{"compound": "rhombohedral Ga6AlP7", "space_group": "R3m, rhombohedral", "method": "revPBE0", "calculated widest gap in the density of states around EF [eV]": 3.014, "calculated energy gap between occupied and unoccupied states [eV]": 3.014}
{"compound": "monoclinic ordered In0.5Al0.5P0.875As0.125", "space_group": "P2, monoclinic", "system": "S_P (site 3 of 5), 1 out of 14", "method": "r²SCAN+rVV10", "calculated widest gap in the density of states around EF [eV]": 1.643, "calculated energy gap between occupied and unoccupied states [eV]": 0.000}
{"compound": "cubic perovskite STO", "system": "Au_Ti, 25% Au doping", "method": "WC", "remark": "doubtful: the cell's symmetry or starting geometry may have kept it from a lower structure", "calculated widest gap in the density of states around EF [eV]": 0.688, "calculated energy gap between occupied and unoccupied states [eV]": 0.000, "lab value": "undoped SrTiO3 (Pm-3m): band gap = 3.2 eV (298 K)"}
{"compound": "cubic Cs2OsZnC6N6", "space_group": "Fm-3m, cubic", "method": "DFT-HSE06", "calculated widest gap in the density of states around EF [eV]": 5.311, "calculated energy gap between occupied and unoccupied states [eV]": 5.311}
{"compound": "tetragonal BeZnS2", "space_group": "P-4m2, tetragonal", "system": "Cl_S, 1 out of 16", "method": "DFT-HSE06", "calculated widest gap in the density of states around EF [eV]": 3.610, "calculated energy gap between occupied and unoccupied states [eV]": 0.000}
{"compound": "cubic Bi12SnO20", "space_group": "I23, cubic", "system": "Se_O (3-fold site), 1 out of 20", "method": "DFT-PBEsol", "calculated widest gap in the density of states around EF [eV]": 1.893, "calculated energy gap between occupied and unoccupied states [eV]": 1.893, "lab value": "undoped Bi12SnO20 (I23): band gap = 2.86 eV (powder, 295 K, diffuse reflectance)"}
{"compound": "monoclinic Ba2TiOF6", "space_group": "Cc, monoclinic", "method": "DFT-HSE06", "calculated widest gap in the density of states around EF [eV]": 5.790, "calculated energy gap between occupied and unoccupied states [eV]": 5.790}
{"compound": "rhombohedral YCd2SbO6", "space_group": "R3, rhombohedral", "system": "neutral Va_Y, 40 atoms/cell", "method": "DD-r²SCANH", "calculated widest gap in the density of states around EF [eV]": 2.220, "calculated energy gap between occupied and unoccupied states [eV]": 1.263, "total spin moment ms of the cell [Bohr magnetons]": 3, "maximum local spin moment [Bohr magnetons]": 0.542}